First-principles data

Q: What does r2SCAN give for Sn at the Sb position (Sn$_\text{Sb}$) in orthorhombic Sc$_{4}$SbTe$_{3}$ [Cmmm] (site fraction 1/4)?
A: The DOS within ~0.4 eV of E$_{F}$ is 0.650 states/eV per atom.

Task: estimate the r²SCAN+rVV10 result for Fe at the Co position (Fe$_\text{Co}$) (8-fold site) in hexagonal Co$_{5}$Si$_{3}$ [P6$_{3}$/mcm] (site fraction 1/20) (remark: doubtful: the cells may be in different spin or electronic states, so their differences needn't come from the stated change).
Answer: DOS within ~0.4 eV of E$_{F}$ 0.523 states/eV per atom, spin polarization near the Fermi level -45.89 %, net magnetic moment of the simulation cell (spin only) 20.26 Bohr magnetons and maximum local spin moment 1.649 Bohr magnetons

Task: estimate the HSE06 result for the neutral As vacancy (V$_\text{As}$) in triclinic Pd$_{8}$As$_{2}$P [P$\bar{1}$] (33 atoms/cell).
Answer: DOS within ~0.4 eV of E$_{F}$ 0.303 states/eV per atom

Q: What does PBEsol give for La8Bi4SbTe3 [R-3m]?
A: The DOS within ~0.4 eV of E$_{F}$ is 0.433 states/eV per atom.

Task: estimate the BEEF-vdW result for the neutral Sc vacancy (V$_\text{Sc}$) in tetragonal ScNbSi [P4/nmm] (24 atoms/cell).
Answer: DOS within ~0.4 eV of E$_{F}$ 0.728 states/eV per atom

Task: estimate the LDA result for a neutral H interstitial in Au4Cu [C2/m] (30-atom cell).
Answer: DOS within ~0.4 eV of E$_{F}$ 0.272 states/eV per atom

Task: estimate the r2SCAN result for O at the N position (O$_\text{N}$) (site 2 of 2) in trigonal Ti$_{8}$Al$_{2}$C$_{3}$N$_{3}$ [P$\bar{3}$m1] (16.7% O doping).
Answer: DOS within ~0.4 eV of E$_{F}$ 0.359 states/eV per atom

Task: estimate the HSEsol result for a neutral interstitial Li atom (Li$_\text{i}$) in trigonal NbW$_{3}$Se$_{5}$Te$_{3}$ [P3m1] (36 atoms/cell).
Answer: DOS within ~0.4 eV of E$_{F}$ 0.233 states/eV per atom

Task: estimate the rev-vdW-DF2 result for rhombohedral MoAl$_{5}$ [R$\bar{3}$c].
Answer: DOS within ~0.4 eV of E$_{F}$ 0.256 states/eV per atom

Task: estimate the r²SCAN+SOC result for tetragonal IrRh$_{6}$Zn [P4/mmm].
Answer: DOS within ~0.4 eV of E$_{F}$ 1.003 states/eV per atom

Task: estimate the r2SCAN result for Fe at the Mo position (Fe$_\text{Mo}$) (site 2 of 2) in hexagonal molybdenum mononitride [P6$_{3}$/mmc] (site fraction 1/16).
Answer: DOS within ~0.4 eV of E$_{F}$ 0.371 states/eV per atom, spin polarization near the Fermi level -1.30 %, net magnetic moment of the simulation cell (spin only) 4.004 Bohr magnetons and maximum local spin moment 3.398 Bohr magnetons

Task: estimate the PBEsol result for the neutral S vacancy (Vac$_\text{S}$) in hexagonal VPdS$_{2}$ [P$\bar{6}$m2] (36 atoms/cell).
Answer: DOS within ~0.4 eV of E$_{F}$ 0.581 states/eV per atom

Task: estimate the SCAN+rVV10 result for a neutral Hf interstitial (Hf$_\text{i}$) in tetragonal Hf$_{5}$Co$_{2}$Au [I4/mcm] (32 atoms/cell).
Answer: DOS within ~0.4 eV of E$_{F}$ 0.834 states/eV per atom

Q: What does OFR2 give for SrNbIr [P4/nmm]?
A: The DOS within ~0.4 eV of E$_{F}$ is 0.807 states/eV per atom.

Q: What does LDA give for Ga at the Si position (Ga$_\text{Si}$) (next to 1 Hf, 3 Ni, 1 Si and 4 Zr) in monoclinic Hf$_{2}$ZrNi$_{2}$Si$_{3}$ [C2/m] (16.7% Ga doping)?
A: The DOS within ~0.4 eV of E$_{F}$ is 0.608 states/eV per atom.

Task: estimate the GAM result for Pt at the Fe position (Pt$_\text{Fe}$) (site 1 of 4) in monoclinic Sc$_{3}$Fe$_{8}$Ga [Cm] (site fraction 1/24).
Answer: DOS within ~0.4 eV of E$_{F}$ 0.881 states/eV per atom, spin polarization near the Fermi level -48.44 %, net magnetic moment of the simulation cell (spin only) 48.69 Bohr magnetons and maximum local spin moment 2.551 Bohr magnetons

Q: What does r²SCAN+SOC give for Pb substituting for Mo in TiWMo2Co12 [P-6m2] (1 in 6)?
A: The DOS within ~0.4 eV of E$_{F}$ is 0.902 states/eV per atom.

Task: estimate the r2SCAN result for Te at the Se position (Te$_\text{Se}$) in monoclinic Sc$_{2}$CuSe [P2$_{1}$/m] (site fraction 1/8).
Answer: DOS within ~0.4 eV of E$_{F}$ 0.675 states/eV per atom

Task: estimate the WC result for Au at the Mn position (Au$_\text{Mn}$) in cubic manganese aluminum [Pm$\bar{3}$m] (site fraction 1/16).
Answer: DOS within ~0.4 eV of E$_{F}$ 0.950 states/eV per atom and spin polarization near the Fermi level -34.74 %

Q: What does HSE06 give for Nb2BAs [P63/mmc]?
A: The DOS within ~0.4 eV of E$_{F}$ is 0.232 states/eV per atom.

Q: What does r2SCAN give for Pb at the Si position (Pb$_\text{Si}$) in tetragonal Ir$_{3}$Si [I4/mcm] (site fraction 1/8)?
A: The DOS within ~0.4 eV of E$_{F}$ is 0.558 states/eV per atom.

Q: What does LDA give for Fe3Ge [Fm-3m]?
A: The DOS within ~0.4 eV of E$_{F}$ is 0.939 states/eV per atom, the spin polarization near the Fermi level is -14.98 % and the maximum local spin moment is 2.573 Bohr magnetons.
Measurements on Fe3Ge (Pm-3m) find an ordered moment of 2.2 μB (for Fe, by magnetisation measurements).

Task: estimate the r2SCAN result for monoclinic HfZrTaNbSn$_{2}$ [C2].
Answer: DOS within ~0.4 eV of E$_{F}$ 0.516 states/eV per atom, Hill shear modulus 46.07 GPa, polycrystalline Young's modulus (Hill) 124.3 GPa, mixing energy relative to HfZrNb$_{2}$Sn$_{2}$ and HfZrTa$_{2}$Sn$_{2}$ in the I4mm structure 0.069 meV per atom, polycrystalline Poisson's ratio ν (Hill average) 0.348 and isotropic aggregate V$_{P}$ 4.391 km s⁻¹

Task: estimate the r²SCAN+SOC result for Ge at the Sn position (Ge$_\text{Sn}$) in tetragonal TiV$_{5}$Sn$_{2}$ [P$\bar{4}$m2] (site fraction 1/8).
Answer: DOS within ~0.4 eV of E$_{F}$ 1.274 states/eV per atom